First-principles data

GGA-PBEsol run on CuInIrZr (space group F4̄3m) finished: cell volume per atom = 16.6 Å3/atom
r²SCAN run on ordered Ca₂NCl₀.₅I₀.₅ (space group R3̄m) finished: cell volume per atom = 20.9 Å3/atom
SevenNet-l3i5 (machine-learned potential) run on B1 InN, +3% uniaxial strain along [110] finished: cell volume per atom = 13.3 Å3/atom [expt.: unstrained InN (P63mc): volume = 15.39 Å³/atom (diffraction)]
PET-OMat-S (machine-learned potential) run on CGe₄ (space group R3m), +2% biaxial strain in the (0001) plane (remark: without LO-TO splitting) finished: top zone-centre optical mode = 598 cm⁻¹
GGA-PBEsol run on MoTa₃W₄ (space group P4/mmm) finished: incompressibility = 274 GPa
PET-OMAD-S (machine-learned potential) run on Os₇Re (space group P6̄m2) finished: cell volume per atom = 13.9 Å3/atom
HSE run on AgCuLi (space group Imm2), on the lattice of AuAgCu (remark: doubtful) finished: average band velocity magnitude at EF = 10.96 10⁵ m/s
GGA-PBEsol run on CLa₂RhZn (space group P4/mmm) finished: formation energy from the elements = -0.32 eV/atom
PBEsol+SOC run on DyIrSi₃ (space group I4mm) finished: density of states within about 0.2 eV of the Fermi energy = 1.545 states/eV per atom, maximum local spin moment = 4.500 Bohr magnetons, maximum magnitude of the site-projected orbital moment = 2.847 Bohr magnetons [expt.: ordered moment = 8.7 μB (for Dy, average moment, incommensurate modulated structure, 161Dy Mossbauer)]
AM05 run on Ni₂O₄Si (space group Fd3̄m) finished: net spin moment = 0.57 μB/atom
HSE run on NiPTa (space group P6₃/mmc) finished: C33 = 332.1 GPa, C44 = 133.3 GPa, Poisson's ratio from the Hill-averaged bulk and shear moduli = 0.313, longitudinal wave speed cL in a polycrystal = 5.852 km s⁻¹, isotropic aggregate VS = 3.055 km s⁻¹, θD from the mean sound velocity = 431.5 K
Stillinger-Weber (force field) run on ordered Hg₀.₂₅Zn₀.₇₅S₀.₂₅Se₀.₇₅ (space group P3m1) finished: cell volume per atom = 23.3 Å3/atom
HSE run on Bi2O2Se (space group I4/mmm), +3% biaxial strain in the (100) plane (remark: without LO-TO splitting) finished: top zone-centre optical mode = 426 cm⁻¹
GGA-PBEsol run on CdHg₂In₃Sb₃Se₃ (space group Cm), on the lattice of CdHg2In3Sb3S3 (remark: without LO-TO splitting) finished: top zone-centre optical mode = 212 cm⁻¹
evGW@r2SCAN run on AgCl₄Cs₂F₂Tl (space group I4/mmm) finished: calculated bandgap energy = 2.39 eV
PBEsol+SOC run on AgAlNi₂O₄ (space group I4̄2m) finished: net spin moment = 0.50 μB/atom
N12 run on BaCu (space group Cmcm), on the lattice of BaZn finished: density of states within about 0.2 eV of the Fermi energy = 0.875 states/eV per atom, average band velocity magnitude at EF = 3.675 10⁵ m/s
DFT-LDA run on Ta4GeSi7 (space group Pmm2) finished: formation energy from the elements = -0.45 eV/atom
r²SCAN run on Mg₃S₄Te₂Zn₃ (space group P3m1) finished: cell volume per atom = 24.2 Å3/atom
GGA-PBEsol run on K₂PdS₂ (space group Immm) finished: lattice parameter a = 3.602 Å, b = 6.993 Å, unit-cell edge length c = 9.304 Å, theoretical density = 3.525 g/cm³, average distance from each atom to its closest neighbor = 2.700 Å
GGA-PBEsol run on AgSb₂Sn (space group Cmmm) finished: average band velocity magnitude at EF = 8.641 10⁵ m/s, Hill-averaged shear modulus GH = 18.02 GPa, E_Hill = 49.53 GPa, Poisson's ratio from the Hill-averaged bulk and shear moduli = 0.374, longitudinal wave speed cL in a polycrystal = 3.415 km s⁻¹, isotropic aggregate VS = 1.532 km s⁻¹
MACE-MPA-0 (machine-learned potential) run on CuIr₂Zn (space group P4mm), -0.75% uniaxial strain along [100] finished: cell volume per atom = 13.7 Å3/atom
optB88-vdW run on Hf₂S₃Se₃Sn (space group P3m1) (remark: doubtful: the gap is so narrow that the bands may be inverted) finished: average electron effective mass = 0.49 m_e
GGA-PBEsol run on AlHPRb (space group P6₃mc), +3% biaxial strain in the (0001) plane finished: calculated smallest direct gap = 2.298 eV
r²SCAN run on MgScInSi (space group Pmmm) finished: cell volume per atom = 19.5 Å3/atom
HSE run on AlHf₂N₃ (space group Immm) finished: cell volume per atom = 10.6 Å3/atom
DFT-LDA run on ordered Hf₀.₅Ti₀.₅NiSi₄ (space group P2/m) finished: density of states within about 0.4 eV of the Fermi energy = 0.353 states/eV per atom, energy of mixing ΔE_mix (reference states: TiNiSi₄ and HfNiSi₄, both in space group R3̄m) = 4.908 meV atom⁻¹
MACE-MPA-0 (machine-learned potential) run on ScNi4Cu (space group F-43m) (remark: without LO-TO splitting) finished: top zone-centre optical mode = 339 cm⁻¹
PET-MAD-S 1.6 (machine-learned potential) run on Cu₃Nb₄ (space group P6/mmm) (remark: without LO-TO splitting) finished: top zone-centre optical mode = 301 cm⁻¹
r²SCAN run on Br₂Cl₄Rb₂Zr (space group I4/mmm) finished: lowest zone-centre optic mode frequency (negative when imaginary) = -27.02 cm⁻¹, mean clamped-ion dielectric constant = 2.959, n_avg (long-wavelength limit, mean over directions) = 1.720, birefringence (ne − no) = 0.048
GGA-PBEsol run on AuGa₂Zr (space group P4/mmm) (remark: without LO-TO splitting) finished: top zone-centre optical mode = 226 cm⁻¹
HSE run on ordered Ba₀.₅Sr₁.₅MgAs₂ (space group Cm), +1.5% uniaxial strain along [001], other dimensions held finished: calculated smallest direct gap = 1.616 eV